Q: What does r2SCAN meta-GGA give for a neutral nitrogen monovacancy (next to 3 Ti and 3 Zr) in HfZrTiN₃ (P3m1) (24-atom supercell, elemental reference states)?
A: The formation energy is 3.38 eV.

Task: estimate the DFT-LDA result for the (110) surface of rock-salt ScN (Fm-3m) (11.2 Å film) (remark: doubtful).
Answer: density of states within about 0.2 eV of the Fermi level 0.071 states/eV per atom

Q: What does DFT-LDA give for Ge₃Si (C2/m) (at a (112̄0) biaxial strain of +1%)?
A: The lattice constant a is 6.866 Å, the lattice constant b is 3.907 Å and the lattice constant c is 13.07 Å.

Q: What does LAK give for a neutral germanium monovacancy (site 1 of 15) in SnGe₁₅ (P3m1) (48-atom simulation cell)?
A: The calculated gap between filled and empty levels is 0.000 eV.

Q: What does r2SCAN meta-GGA give for a neutral N vacancy in TiNbCN (R3m) (28-atom cell)?
A: The mean outward shift of the defect site's first shell of neighbours is 0.068 Å and the largest shift of a host atom is 0.096 Å.

Task: estimate the DFT (PBEsol) result for the (100) surface plane of orthorhombic zinc germanium dinitride (slab thickness = 10.9 Å).
Answer: electron affinity 4.43 eV

Task: estimate the DFT (PBEsol) result for the (101̄0) surface plane of hexagonal gallium monophosphide (slab thickness = 10.0 Å).
Answer: surface energy 0.75 J/m²
Measurements on GaP (zinc-blende, F-43m) find a surface energy of 1.9 J/m² ((110) face).

Q: What does r2SCAN meta-GGA give for LaRu₃B₂ (P6/mmm)?
A: The lattice constant a is 5.575 Å, the lattice constant c is 3.025 Å, the density is 9.458 g/cm³, the mean distance to the nearest neighbour is 2.345 Å and the mean distance from La to its 20 nearest neighbours is 3.171 Å.
Experiment gives it a = 5.605, c = 3.006 Å (diffraction).

Q: What does DFT-LDA give for silver incorporated on the silicon sublattice (site 2 of 2) in GeSi₃O₈ (C2) (substitution level 1/6)?
A: The calculated widest gap near the Fermi level is 2.207 eV and the calculated gap between filled and empty levels is 0.000 eV.

Task: estimate the DFT (PBEsol) result for the (10-10) surface of RuNi (R-3m) (5.2 Å film).
Answer: mean distance to the nearest neighbour 2.468 Å, distance between the film's outermost nuclei 4.331 Å and shortest distance between two atoms 2.396 Å

Q: What does DFT (PBEsol) give for the (112̄0) surface plane of BaGa₄Sn (P3m1) (slab thickness = 9.5 Å)?
A: The work function is 3.35 eV.

Task: estimate the PET-OMat-S (machine-learned potential) result for Al₇P₃Sb₂As₂ (P1).
Answer: volume 24.0 Å³ per atom

Task: estimate the PBE+D3(BJ) result for HfSnS₂Se₂ (Pm).
Answer: lattice constant a 5.985 Å, lattice constant b 3.667 Å, lattice constant c 6.542 Å, density 6.006 g/cm³, mean distance to the nearest neighbour 2.579 Å and β of the conventional cell 90.89 °

Q: What does DFT (PBE) give for the (111) surface plane of cobalt metal (Fm3̄m) (slab thickness = 4.0 Å)?
A: The magnetic moment is 1.68 μB per atom.

Q: What does HSE06 hybrid DFT give for the (101̄0) surface plane of Sn₃SeTe₂ (P3̄m1) (slab thickness = 3.8 Å) (remark: doubtful)?
A: The work function is 4.35 eV.

Task: estimate the SCAN result for lanthanum yttrium sulfide (P3m1) (remark: doubtful: it includes the strain energy of another functional's geometry).
Answer: formation energy -2.38 eV per atom

Task: estimate the SevenNet-l3i5 (machine-learned potential) result for the (110) surface plane of Cr₂In (I4/mmm) (slab thickness = 4.3 Å).
Answer: surface energy 1.78 J/m²

Task: estimate the GFN1-xTB (tight binding) result for Si₂CGe (R3m).
Answer: density of states within about 0.4 eV of the Fermi level 0.104 states/eV per atom

Task: estimate the HSE06 hybrid DFT result for Al₂SeS (P6₃mc).
Answer: calculated smallest direct gap 3.148 eV

Task: estimate the DFT-LDA result for MnFe₂Ni (P4/mmm) (remark: doubtful).
Answer: lattice constant a 2.410 Å, lattice constant c 6.912 Å, density 9.319 g/cm³, mean distance to the nearest neighbour 2.404 Å and shortest distance between two atoms 2.402 Å

Task: estimate the SevenNet-0+D3(BJ) (machine-learned potential) result for a sheet of WSeS (C2/m) (1 layer).
Answer: cleavage energy 0.52 J/m²

Q: What does PET-MAD-S 1.6 (machine-learned potential) give for the (001) surface plane of ZrVP (Pnma) (slab thickness = 15.6 Å)?
A: The surface energy is 2.44 J/m².

Q: What does DFT (PBEsol) give for the (001) surface of Nb2CN (Pmmn) (18.8 Å film)?
A: The work function is 3.53 eV.

Q: What does DFT (PBEsol) give for Ca₂F₃Cl (R3m)?
A: The volume is 16.5 Å³ per atom.

Q: What does HSE06@PBE give for a two-dimensional crystal of AgBP₂S₆ (C2) (N = 3 layers)?
A: The calculated smallest direct gap is 2.168 eV.

Task: estimate the DFT (PBEsol) result for the (100) surface of Hf2TaC3 (C2/m) (6.8 Å film).
Answer: mean distance to the nearest neighbour 2.200 Å, distance between the film's outermost nuclei 4.653 Å and shortest distance between two atoms 2.101 Å

Q: What does r2SCAN meta-GGA give for a neutral germanium-on-sulfur antisite in a sheet of germanium(II) sulfide (32-atom simulation cell)?
A: The ionization energy is 5.24 eV.

Q: What does SevenNet-l3i5+D3(BJ) (machine-learned potential) give for antimony incorporated on the selenium sublattice in a sheet of In₂SeS (substitution level 1/8)?
A: The substitution energy is 1.30 eV.

Q: What does DFT (PBE) give for Si substituting for N in In2AsN (P-4m2) (12.5% Si)?
A: The density of states within about 0.4 eV of the Fermi level is 0.181 states/eV per atom.

Task: estimate the DFT-LDA result for the (001) surface of rock-salt HfC (Fm-3m) (18.4 Å film).
Answer: density of states within about 0.2 eV of the Fermi level 0.127 states/eV per atom

Q: What does r2SCAN meta-GGA give for Ga2LaYO6 (R32) (remark: doubtful: the cell and its end members may not have kept one structure)?
A: The energy of mixing from GaYO3 and GaLaO3 in the R-3c structure is 12.51 meV/atom.

Task: estimate the HSE06@PBE result for the (112̄0) surface plane of MgZnSe₂ (P3m1) (slab thickness = 4.1 Å).
Answer: calculated band gap 3.87 eV